DFT results

* tetraarsenic triselenide (As4Se3) (#166): LDA (remark: doubtful: it relaxed to a cell whose proportions differ from the given one's by over 8%) frequency of the lowest Γ-point optical mode (negative values denote imaginary frequencies) 45.77 cm-1
* TiTa2Nb3 (P4/mmm), on the lattice of TiTa2Mo3: r²SCAN frequency of the lowest Γ-point optical mode (negative values denote imaginary frequencies) 54.67 cm-1
* Cs2O6TeTi (#225): mBEEF median energy of optical excitations 4.520 eV
* HfLu2N2O4Zr (#5): r²SCAN+D3(BJ) ΔHf -3.1 eV atom⁻¹
* Cu2Ge3O8 (#12): PBEsol (remark: not the ground state; doubtful: two programs disagree under PBEsol) largest single-site spin moment (m_max) 0.626 μB
* Nb6PtSn (Pm-3): PET-MAD-S 1.6 (machine-learned potential) modulus of rigidity (Hill average) 53.04 GPa, Hill Young's modulus EH 143.3 GPa, elastic modulus C11 264.3 GPa, elastic modulus C12 108.5 GPa, elastic modulus C44 40.82 GPa, Voigt-Reuss-Hill Poisson ratio ν_VRH 0.351
* CdSe4Sn3 (#123), strained +3% in shear between [100] and [001]: BEEF-vdW electronic DOS in a window of about ±0.2 eV centered on the Fermi energy 0.088 states/eV per atom, E_strain 1.294 meV atom⁻¹, tangential stress 0.498 GPa
* AlGa3N2P2 (#8), uniaxial [010] strain of +0.75%: SCAN calculated minimum direct band gap 0.530 eV
* Sn2SeS3 (R-3m): WC calculated minimum direct band gap 0.707 eV
* K2PbZnF6 (Fm-3m): PBEsol directionally averaged hole effective mass (harmonic mean) 0.843 m₀
* AgAl2NiRu (#107), +1.5% (001) biaxial strain: r²SCAN ρ(300 K) 11 μΩ cm
* Al2GaLa3Y3Zn3 (#44): HISS+SOC electronic DOS in a window of about ±0.4 eV centered on the Fermi energy 0.528 states/eV per atom, excess enthalpy over a mechanical mixture of F-43m LaYZnAl and F-43m LaYZnGa -1.299 meV atom⁻¹
* Ba2Pt2Zn (#166): AM05 calculated E_gap 0.0 eV
* GaInSSe (R3m): MACE-MPA-0 (machine-learned potential) (remark: doubtful: it relaxed to a cell whose proportions differ from the given one's by over 8%) compression modulus 28 GPa
* CdPd2Y (#194), pressurized to 9 GPa: HSE06 V/N 19 Å^3/atom
* S3SeSn4 (#8): PET-MAD-S 1.6 (machine-learned potential) (remark: doubtful: it includes the strain energy of another functional's geometry) ΔHf -0.5 eV atom⁻¹
* Al2GaInN4 (#111): MN15 calculated minimum direct band gap 4.822 eV
* Al4Co (#139): r²SCAN ρ(300 K) 8 μΩ cm
* MgTe6Zn5 (#156): GW (G₀W₀@HSE06) calculated E_gap 2.7 eV
* C6NbTiW4 (#187): rMS-RPBEl (remark: doubtful: it includes the strain energy of another functional's geometry) ΔHf -0.1 eV atom⁻¹
* galena (lead monosulfide), uniaxial [110] strain of +3%: LDA (remark: without LO-TO splitting) highest optical phonon frequency at Γ 95 cm-1 [experiment: unstrained PbS (Fm-3m): highest zone-centre phonon = 65 cm⁻¹ (at 300 K)]
* NiAgIn4 (P4/mmm), at 6 GPa: HSE06 electronic DOS in a window of about ±0.2 eV centered on the Fermi energy 0.264 states/eV per atom
* Pb6S5Se (#12): PET-MAD-S 1.6 (machine-learned potential) modulus of rigidity (Hill average) 25.90 GPa, Hill Young's modulus EH 67.11 GPa, Voigt-Reuss-Hill Poisson ratio ν_VRH 0.296, longitudinal acoustic velocity (polycrystalline average) 3.441 km/s, shear sound speed (polycrystalline) 1.854 km/s, elastic-constant Debye temperature TD 204.8 K
* YSc2Ni3 (P4/mmm), on the lattice of YSc2Pd3: PBEsol bulk resistivity × MFP, c direction 9.519 10⁻¹⁶ Ω m²